DFT results

Q: What does PW91 give for LaCuOS (P4/nmm, No. 129) (+1.5% (110) biaxial strain) (remark: doubtful)?
A: The electron effective mass is 0.60 m₀.

Task: estimate the rev-vdW-DF2 result for AlBN2 (Pmmn, No. 59) (at 1.5 GPa).
Answer: calculated VBM–CBM gap 3.37 eV

Task: estimate the HSE03 result for TiSi2O6 (C222, No. 21) (cell parameters taken from SnSi2O6).
Answer: calculated minimum vertical band gap 5.641 eV

Task: estimate the HSE06@PBE result for cubic ZrO2.
Answer: calculated minimum vertical band gap 5.718 eV
Experiment gives ZrO2 (monoclinic, P21/c) a smallest direct gap of 5.3 eV (electron energy loss spectroscopy).

Q: What does DFT-PBEsol give for PdNiAu2Sn4 (P-3m1, No. 164) (+2.4% (0001) biaxial strain)?
A: The length of lattice vector a is 4.227 Å, the unit cell dimension c is 10.61 Å, the volumetric mass density is 10.46 g/cm3, the mean nearest-neighbour distance is 2.661 Å, the d_min(Sn–first shell) is 2.675 Å and the maximum first-shell bond length around tin is 2.849 Å.

Task: estimate the DFT-PBEsol result for orthorhombic tridymite (SiO2) (C222_1, No. 20) (+0.75% (001) biaxial strain).
Answer: atomic volume 15.6 Å^3/atom
When unstrained SiO2 (C2221) is measured, the volume is 15.08 Å³/atom (diffraction).

Task: estimate the vdW-DF-cx result for LuCu2Li (Fm-3m, No. 225).
Answer: single-crystal elastic constant C44 15.46 GPa, polycrystalline Poisson's ratio ν (Hill average) 0.419, speed of sound (longitudinal, polycrystalline) 3.473 km/s, transverse acoustic velocity vT in polycrystalline form 1.299 km/s and Debye temperature (elastic) 173.4 K

Q: What does DFT-PBE give for PbZrO3 (Amm2, No. 38)?
A: The length of lattice vector a is 4.163 Å, the b is 5.920 Å, the unit cell dimension c is 6.073 Å, the volumetric mass density is 7.687 g/cm3 and the mean nearest-neighbour distance is 2.113 Å.
Measurements on it find a = 4.134, b = 5.89, c = 5.897 Å (diffraction, on the paper's own axes). Measurements on PbZrO3 (Pbam) find a density of 8.3 g/cm³.

Q: What does rev-vdW-DF2 give for hexagonal BN ((0001) in-plane biaxial strain of -1.5%, no out-of-plane cell relaxation) (remark: without LO-TO splitting)?
A: The maximum zone-center phonon frequency (no LO-TO splitting) is 1430 1/cm.
Experiment gives unstrained BN (hexagonal, AA' stacking, P63/mmc) a highest zone-centre phonon of 1366 cm⁻¹ (Raman spectroscopy).

Q: What does DFT-PBEsol give for TaVS5 (I4mm, No. 107) (at 2 GPa)?
A: The average DOS within approximately ±0.2 eV of the Fermi level is 0.545 states/eV per atom.

Q: What does DFT-PBEsol give for MnCoSeTe (P3m1, No. 156)?
A: The atomic volume is 16.9 Å^3/atom.

Q: What does vdW-DF-cx give for ZrPtP2Br2 (Pm) (remark: doubtful: it includes the strain energy of another functional's geometry)?
A: The enthalpy of formation is -0.81 eV atom⁻¹.

Q: What does DFT-PBE give for MgSn5O6 (Cm, No. 8)?
A: The harmonic average of the effective mass of holes over crystal directions is 1.060 m₀.

Task: estimate the HSE03 result for La2RuMnO6 (Fm-3m, No. 225).
Answer: calculated VBM–CBM gap 0.00 eV

Q: What does DFT-PBEsol give for Ga2NP (R3m) (-0.8% uniaxial strain along [0001])?
A: The atomic volume is 15.5 Å^3/atom.

Task: estimate the DFT-PBE result for Nb4AlN5 (C2/m, No. 12).
Answer: atomic volume 10.4 Å^3/atom

Task: estimate the PBE+rVV10L result for HfTe2 (P-3m1, No. 164) (-2% (0001) biaxial strain).
Answer: average DOS within approximately ±0.2 eV of the Fermi level 0.306 states/eV per atom, average electron speed at the Fermi level 5.376 10⁵ m/s, elastic strain energy 5.985 meV/atom and mean in-plane stress (negative in compression) -1.657 GPa

Task: estimate the DFT-PBEsol result for Ru4GeSi3 (R3, No. 146).
Answer: lowest optical-branch frequency at the BZ center (negative for an imaginary mode) 149.8 1/cm

Task: estimate the GFN1-xTB (tight binding) result for 3R-MoSSe (R3m, No. 160) (-2% (0001) biaxial strain) (remark: doubtful: it relaxed to a cell whose proportions differ from the given one's by over 8%).
Answer: electron effective mass 1.02 m₀

Task: estimate the DFT-r2SCAN result for ScAl3N4 (Pm-3m, No. 221) (at 12 GPa).
Answer: calculated VBM–CBM gap 2.50 eV

Task: estimate the PET-OMAD-S (machine-learned potential) result for Zn3SeTe2 (P-3m1, No. 164).
Answer: lowest optical-branch frequency at the BZ center (negative for an imaginary mode) -29.64 1/cm

Q: What does DFT-PBEsol give for GaIn2N3 (P3m1, No. 156) (cell parameters taken from GaY2N3)?
A: The mean nearest-neighbour distance is 2.116 Å and the mean In-site bond distance (CN = 4) is 2.207 Å.

Q: What does DFT-PBE give for Ge3C (R3m, No. 160)?
A: The DOS at EF is 0.136 states/eV per atom.

Task: estimate the GFN1-xTB (tight binding) result for β-CuBr (P6_3mc, No. 186).
Answer: calculated minimum vertical band gap 2.211 eV
Experimentally, CuBr (F-43m) has an optical gap of 2.96 eV (Z1).